Calculated properties

compound, space group, system, theory, result, measured
orthorhombic calcium azide, Fddd, -, DFT-HSE06, theoretical minimum direct band gap 4.77 eV, -
orthorhombic LuMn2, Cmcm, "j: 0.95, double counting: fixed, bands: r2scan, kelvin: 600", "r2SCAN+DMFT at 600 K with J = 0.95 eV and a fixed double counting, paramagnetic, with an assumed rate for phonons", DMFT resistivity in the paramagnetic state at 600 K 150 μΩ-cm; paramagnetic-state thermoelectric power at 600 K from dynamical mean-field theory 6 μV K⁻¹, -
orthorhombic Na2Ga2GeS6, Fdd2, -, "strained cells' levels (r2SCAN, without spin-orbit coupling)", valence-band deformation potential 0.6 eV, -
cubic YZr2Sn, Fm-3m, (2 1 0) slab, DFT-r2SCAN, E_vac − EF 3.06 eV, -
orthorhombic Sr2Sn, Pnma, -, "AMSET without the carriers' screening of phonons (r2SCAN's bands fitted to HSE06's, with spin-orbit coupling)", "polar optical phonon (POP) fraction of intrinsic electron scattering at 900 K 95 %; best-to-worst-axis S²σ ratio at 900 K from AMSET, at the electron concentration that maximizes the best-axis S²σ 1.7; AMSET-calculated best-axis power factor (PF) at 900 K, maximized over electron concentration 19.6 μW/(cm K²); electrical conductivity σ calculated with AMSET for 10¹⁹ cm⁻³ electron doping at 900 K 45 S/cm; electron mobility at n = 10¹⁹ cm⁻³ and 900 K (AMSET) 27 cm² V⁻¹ s⁻¹", -
monoclinic Ba3Ge2P4, P2_1/c, -, r2SCAN+rVV10, static εr 18.8, -
cubic RhSbSe, P2_13, -, DFT-r2SCAN, compression modulus 123 GPa, -
WMo3, Fm-3m, (311) surface, DFT-r2SCAN, specific surface energy 3.48 J m-2, -
cubic Nb3W, Fm-3m, (1 1 0) slab, DFT-r2SCAN, specific surface energy 2.50 J m-2, -
monoclinic Ba4Au2O7, P2_1/c, -, r2SCAN's bands fitted to HSE06's (with spin-orbit coupling), HSE06+SOC band gap of the bands used 3.13 eV, -
Ba2YTaO6, I4/m, "temperature: 300, mass of: Ba, mass: 87.6", "Boltzmann equation in r2SCAN, with Ba's mass set to 87.6", "average lattice thermal conductivity at room temperature (BTE, r2SCAN) with the atomic mass of one element changed 2.40 W m-1 K-1; largest eigenvalue of κ_lat (r2SCAN, phonon BTE, T = 300 K, one element's mass altered) 2.46 W m-1 K-1; lattice thermal conductivity along the least conductive direction at room temperature (BTE, r2SCAN, one element's atomic mass modified) 2.36 W m-1 K-1; ratio of κph along the most conductive direction to that along the least conductive at room temperature with one element assigned a different mass (Boltzmann transport, r²SCAN meta-GGA) 1.04; isotopically pure average lattice thermal conductivity at room temperature (r2SCAN, BTE, one element's mass changed) 2.40 W m-1 K-1; mean relative phonon linewidth at room temperature (BTE, r2SCAN, one element's mass changed) 4.30 %", -
Sr2Bi2O2Te3, C2/m, -, r2SCAN+rVV10, volumetric mass density 6.65 g/cm³; E_compound − E_competing phases -30 meV per atom; atomization energy per atom 3.99 eV atom⁻¹, -
triclinic Ga2GeO5, P-1, temperature: 300, DFT-r2SCAN, κL along c at room temperature (r2SCAN-BTE) 10.52 W m-1 K-1, -
tetragonal Al2TeS2, I4_1md, -, DFT-r2SCAN, high-frequency dielectric constant ε∞ 5.20, -
orthorhombic SrPd2Sn4, Cmcm, -, r2SCAN+rVV10, E_f -0.57 eV atom⁻¹, -
tetragonal Rb2Mg5Ga3, I4/mmm, -, DFT-r2SCAN, color coordinate difference a* − b* -4.1, -
monoclinic Ni6(P3O10)(P2O7)2, P2_1/m, -, r2SCAN+U, volumetric mass density 3.82 g/cm³; E_compound − E_competing phases 29 meV per atom; density of states at the Fermi level 0.27 per eV per atom, -
AuCu3-type YPd3, -, -, DFT-r2SCAN, E_f -0.88 eV atom⁻¹, "formation enthalpy = -316 kJ/mol, or -0.819 eV per atom (give or take 0.067, by direct synthesis calorimetry)"
γ-germanium telluride, Pnma, -, r2SCAN+rVV10, shear modulus 32 GPa; E-modulus 70 GPa, "GeTe (R3m): shear modulus = 20 GPa (resonant ultrasound spectroscopy at room temperature); GeTe (rhombohedral, R3m): Young's modulus = 58.5 GPa (ceramic, 300 K, derived from ultrasonic sound velocities)"
orthorhombic Sc4RhTe, Pnma, -, r2SCAN+rVV10, shear modulus 40 GPa; E-modulus 103 GPa, -
orthorhombic Sb3AsS6, Pmc2_1, -, DD-r2SCANH with spin-orbit coupling, theoretical bandgap 1.42 eV, -
Mg3RhSn, Cmcm, -, DFT-r2SCAN, volume 19.4 A^3/atom, -
V2MoO8, Cmm2, -, r2SCAN+rVV10, volumetric mass density 3.82 g/cm³; E_compound − E_competing phases 44 meV per atom; atomization energy per atom 5.82 eV atom⁻¹, -
tetragonal LaNi2Si2, P4/nmm, spin-orbit: if heavy, DFT-r2SCAN, "logarithmic average phonon frequency ω_log in r2SCAN, including any spin-orbit correction 17.7 meV; clean-limit λL (r2SCAN, SOC-corrected where applicable) 56 nm; clean-limit coherence length (r2SCAN, with any SOC correction) 257 nm; r2SCAN Fermi-surface spread of the superconducting gap Δk, including any spin-orbit correction 28 %; λ × mean-squared phonon energy from r2SCAN (SOC correction included, if any) 262 meV²", -